{"compound": "tetragonal Sr₂SnO₄", "space_group": "P4₂/ncm", "system": "arsenic substitutional on tin (As_Sn), sublattice concentration 1/4", "method": "DFT-r2SCAN", "calculated max. energy gap near EF [eV]": 2.111, "calculated HOMO-LUMO energy gap ΔEHL [eV]": 0.000, "measured": "undoped Sr2SnO4 (Cmce): optical gap 4.6 eV (roughly, at an unstated temperature, by optical absorption)"}
{"compound": "monoclinic Ta₂W₂S₇Se", "space_group": "Cm", "system": "sheet, 1 ML", "method": "HISS", "remark": "doubtful", "ionization potential (IP) [eV]": 6.29}
{"compound": "tetragonal Ti₂C", "space_group": "I4₁/amd", "system": "gold substitutional on titanium (Au_Ti), sublattice concentration 1/16", "method": "DFT-PBEsol", "substitution energy E_sub [eV]": 2.60}
{"compound": "hexagonal Ti₆IrGe₂", "space_group": "P6̄2m", "system": "neutral germanium vacancy defect (Vac_Ge), calculated in a cell of 27 atoms", "method": "DFT-r2SCAN", "density of states N(E) averaged over approximately EF ± 0.4 eV [states/eV per atom]": 1.092}
{"compound": "Cd3HgSe4", "space_group": "Pmn21", "system": "(110) surface, 11.3 Å film", "method": "DFT-r2SCAN", "ionization potential (IP) [eV]": 5.88}
{"compound": "CaMgNiGe2", "space_group": "I-4m2", "method": "r2SCAN+SOC", "density of states N(E) averaged over approximately EF ± 0.4 eV [states/eV per atom]": 0.471}
{"compound": "alpha-Pt₂Si", "system": "silver substitutional on silicon (Ag_Si), sublattice concentration 1/8", "method": "r2SCAN+SOC", "remark": "doubtful", "substitution energy E_sub [eV]": 3.14}
{"compound": "MoCu4", "space_group": "I4/mmm", "method": "HISS", "calculated band gap [eV]": 0.00}
{"compound": "trigonal CaZnO₂", "space_group": "P3₁21", "method": "DFT-r2SCAN", "unit-cell edge length a [Å]": 5.466, "lattice parameter c [Å]": 6.373}
{"compound": "trigonal TaSi₄C₅", "space_group": "P3m1", "system": "antimony substitutional on tantalum (Sb_Ta), sublattice concentration 1/4", "method": "DFT-r2SCAN", "unit-cell edge length a [Å]": 3.129, "lattice parameter c [Å]": 13.18, "avg. dopant–NN distance (4 neighbors) [Å]": 2.145, "volumetric strain based on volume per atom [%]": 0.516}
{"compound": "(110)-oriented tetragonal HfTiMnRh surface", "space_group": "P4mm", "system": "slab thickness = 4.4 Å", "method": "r2SCAN+rVV10", "remark": "doubtful", "net spin moment [μB per atom]": 0.48}
{"compound": "monoclinic CdSbO₂F", "space_group": "P2₁/m", "method": "HSE06+D3", "calculated band gap [eV]": 3.09}